First-principles data

Task: estimate the HSE06 result for Zr2N2Se [P63/mmc].
Answer: mean atomic volume 15 A^3/atom

Q: What does rVV10 give for Se6 Sn2 Ti1 [#12]?
A: The mean atomic volume is 26 A^3/atom.

Task: estimate the PET-OMAD-S (machine-learned potential) result for In5PSb4 [R3m].
Answer: mean atomic volume 33 A^3/atom

Q: What does HSE06 give for Cl4 Cu1 Na3 [#121]?
A: The mean atomic volume is 27 A^3/atom.

Q: What does PBEsol give for Be1 Mg1 N2 Sr1 [#107]?
A: The mean atomic volume is 14 A^3/atom.

Q: What does LDA give for Br1 H1 I1 Y1 [#186] (at 2 GPa)?
A: The mean atomic volume is 21 A^3/atom.

Q: What does HSEsol give for Co1 La2 Ni1 O6 [#148]?
A: The mean atomic volume is 11 A^3/atom.

Q: What does PET-OMat-S (machine-learned potential) give for In1 Se2 Y1 [#160]?
A: The mean atomic volume is 29 A^3/atom.

Task: estimate the PBEsol result for YAgTe2 [C2/m] (remark: doubtful: it relaxed to a cell whose proportions differ from the given one's by over 8%).
Answer: mean atomic volume 27 A^3/atom

Task: estimate the LDA result for ordered Sn₀.₅Si₀.₅O₂ [#30].
Answer: mean atomic volume 10 A^3/atom

Task: estimate the PBEsol result for Li1 S2 Y1 [#141].
Answer: mean atomic volume 20 A^3/atom

Q: What does PBEsol give for Mg1 Se2 [#12] (remark: doubtful: it relaxed to a cell whose proportions differ from the given one's by over 8%)?
A: The mean atomic volume is 25 A^3/atom.

Task: estimate the r²SCAN+SOC result for As3 B1 Ga3 N1 [#25].
Answer: mean atomic volume 17 A^3/atom

Task: estimate the PBEsol result for ordered SnSe₀.₈Te₀.₂ [#166].
Answer: mean atomic volume 27 A^3/atom

Q: What does PBEsol give for Ir1 Nb2 Pt5 [#139]?
A: The mean atomic volume is 15 A^3/atom.

Task: estimate the r²SCAN+D3(BJ)-ATM result for Ag2 Be1 Ge1 O4 [#82].
Answer: mean atomic volume 12 A^3/atom

Q: What does r2SCAN give for Ba1 Pt1 Te1 [#109]?
A: The mean atomic volume is 29 A^3/atom.

Task: estimate the r2SCAN result for ordered Sn₀.₅Si₀.₁₂₅Ge₀.₃₇₅ [#8] (+1% uniaxial strain along [001]).
Answer: mean atomic volume 29 A^3/atom

Task: estimate the SG4 result for Br1 Cs1 F6 [#166].
Answer: mean atomic volume 20 A^3/atom
Measurements on Br1 Cs1 F6 (R-3) find a volume of 17.48 Å³/atom (diffraction).

Task: estimate the MACE-MPA-0 (machine-learned potential) result for La6BiSe12 [R-3].
Answer: mean atomic volume 31 A^3/atom

Task: estimate the r2SCAN result for Al1 B3 Ga1 Sb5 [#160].
Answer: mean atomic volume 22 A^3/atom

Task: estimate the rSCAN result for MgZn2Se3 [P3m1].
Answer: mean atomic volume 24 A^3/atom

Task: estimate the PBEsol result for ordered In₀.₂₅Al₀.₇₅P₀.₅Sb₀.₅ [#8].
Answer: mean atomic volume 26 A^3/atom

Task: estimate the r2SCAN result for Ga2Al2As3Sb [Cmm2] (+1% uniaxial strain along [010]).
Answer: mean atomic volume 24 A^3/atom